{"formula": "SnO2", "sg": "P3121", "xc": "PBE", "volume [Å³/atom]": 18.5, "observed": "SnO2 (P42/mnm): volume 11.92 Å³/atom (diffraction)"}
{"formula": "Ta-W-Mo compound TaWMo", "sg": "I4mm, no. 107", "case": "(1 0 0) surface plane, 9.5 Å slab", "xc": "r2SCAN+rVV10", "density of states within about 0.2 eV of the Fermi level [states/eV per atom]": 0.868}